Calculated properties

Formula	Space group	Case	Functional	Remark	Result	experiment
C1 Si1 Sn1	P3m1	-	GGA-PBEsol	-	lowest zone-centre optic mode frequency (negative when imaginary) 49.37 cm-1	-
As3 Cd1 O6 Tl1	R3	-	r2SCAN meta-GGA	-	lowest zone-centre optic mode frequency (negative when imaginary) 39.64 cm-1; ⟨ε_∞⟩ 3.660; mean long-wavelength refractive index 1.913; optical anisotropy Δn (n_e − n_o) 0.032	-
As1 Bi2 Mg2 P1	C2	-	GGA-PBEsol	-	isotropic shear modulus μ (Hill approximation) 14.48 GPa; Young's modulus (Voigt–Reuss–Hill average) 37.84 GPa; Γ-point frequency of the computational cell's topmost phonon branch 351.4 cm-1; Poisson's ratio (Voigt–Reuss–Hill average) 0.307; polycrystalline longitudinal elastic wave velocity v_l 2.931 km/s; aggregate shear-wave velocity V_S 1.546 km/s	-
Zr2VC2N	I4/mmm	on the lattice of Zr2TaC2N	r2SCAN meta-GGA	-	mean density of states in a window of roughly ±0.2 eV centred on E_F 0.422 states/eV per atom; spin polarization around the Fermi energy 55.32 %; largest local spin magnetic moment μ_spin 1.333 μB; directionally averaged bare plasma frequency 3.960 eV; free-carrier plasma energy in the ab plane 3.404 eV; ħω_p,c 4.886 eV	-
Be1 Cd1 S1 Se1	Pmc21	-	MS0	-	V/N 20.8 Å³/atom	-
HfZr3Ag2	P4mm	-	HSE06 hybrid DFT	-	lowest zone-centre optic mode frequency (negative when imaginary) 68.72 cm-1	-
GeGa2Te4	R-3m	-	rVV10	-	V/N 28.6 Å³/atom	-
Ba2HfZrO6	Fm-3m	-2% biaxial strain in the (001) plane	r2SCAN meta-GGA	-	ΔE vs. the undeformed cell 15.15 meV per atom; average of the two in-plane principal stresses (tension taken as positive) -8.404 GPa	-
Ru4NiPd3Si4	I-42m	-	PET-OMat-S (machine-learned potential)	doubtful: the cell is unstable against strain in DFT	elastic stiffness constant C44 38.67 GPa; Poisson's ratio (Voigt–Reuss–Hill average) 0.406; polycrystalline longitudinal elastic wave velocity v_l 5.127 km/s; aggregate shear-wave velocity V_S 2.035 km/s; θ_D from elastic constants 285.3 K	-
Al1 Pd2 Ta1	P4/mmm	-	HISS+SOC	-	calculated energy gap 0.00 eV	-
N2 Na1 P1	Fd-3m	-	vdW-DF-cx	-	V/N 13.0 Å³/atom	N2 Na1 P1 (I-42d): volume 10.78 Å³/atom (diffraction)
Ba1 Rh1 Zn2	R3m	-	GGA-PBEsol	-	θ_D from elastic constants 200.8 K	-